Simulation summary

PtPdSi (F-43m), -1.5% uniaxial strain along [001] by rev-vdW-DF2 => lowest zone-center optical phonon frequency (negative if imaginary) 168.8 cm⁻¹
gray tin (Sn) by rev-vdW-DF2 (remark: doubtful) => DOS within ~0.2 eV of E_F 0.087 states/eV per atom
BiPd (R3̄m, rhombohedral) by r2SCAN meta-GGA => computed band gap E_g 0.00 eV; vs expt.: BiPd (orthorhombic, Cmc21): band gap = 0 eV (a metal, no gap)
ordered Ge₀.₂₅Si₀.₇₅O₂ (Immm, orthorhombic), biaxially strained by +1.5% in the (010) plane by rigid-ion Morse (force field) => strain energy 6.999 meV/atom, average of the two in-plane principal stresses (tension taken as positive) 8.464 GPa
Sn₂SiGe₃ (Imm2, orthorhombic), biaxially strained by -1% in the (001) plane by RPBE => DOS within ~0.2 eV of E_F 0.041 states/eV per atom
In₄B₄As₃Bi₅ (Pmm2, orthorhombic) by PBE+D3 => E_f 0.46 eV per atom
PtIn2 (Fm-3m), +2% biaxial strain in the (001) plane by GGA-PBEsol => mean atomic volume 21.9 Å3/atom; vs expt.: unstrained PtIn2 (Fm-3m): volume = 21.48 Å³/atom (diffraction)
HfTa (Pm3̄m, cubic) by MACE-MPA-0 (machine-learned potential) => total energy with respect to the Cmmm-ordered phase 56.92 meV/atom
NiPt (Pm3̄m, cubic), at 1.5 gigapascals by r2SCAN meta-GGA (remark: doubtful: it includes the strain energy of another functional's geometry) => enthalpy per atom referenced to the CuPt-type polymorph 92.34 meV/atom
ω-Ta by GGA-PBE => DOS within ~0.2 eV of E_F 1.037 states/eV per atom, average v_F 4.595 10⁵ m/s, C11 294.0 GPa, C12 174.7 GPa, C13 88.01 GPa, C33 428.6 GPa
Hf2ZrNbN4 (Pmm2) by r2SCAN meta-GGA => computed band gap E_g 0.00 eV
t-Se, +1.6% axial strain along [112̄0] at fixed cross-section by GGA-PBEsol => computed band gap E_g 0.43 eV; vs expt.: unstrained Se (hexagonal, P3121): band gap = 1.74 eV (300 K)
cubic PbTiO₃ (Pm3̄m, cubic), at 8 gigapascals by GGA-PBEsol (remark: without LO-TO splitting) => highest Γ-point phonon frequency 544 cm⁻¹; vs expt.: PbTiO3 (tetragonal perovskite, P4mm) at ambient pressure: highest zone-centre phonon = 626.8 cm⁻¹ (ceramic, 300 K, unpolarised Raman)
TiMn₂Bi (I4/mcm, tetragonal) by GGA-PBE => maximum spin magnetic moment on a single atom 3.170 μ_B
SnGeSi₂O₈ (Pm, monoclinic), +2.4% uniaxial strain parallel to [001] by rigid-ion Morse (force field) => mean atomic volume 9.5 Å3/atom
ordered In₀.₅Al₀.₅N (P3m1, trigonal) by GW (G₀W₀@PBE) => computed minimum direct band gap 2.046 eV; vs expt.: In0.5Al0.5N (alloy, wurtzite, P63mc): optical gap = 2.56 eV (film, sputtered on sapphire, degenerate n-type 10^20-10^21 cm-3, Burstein-Moss shifted)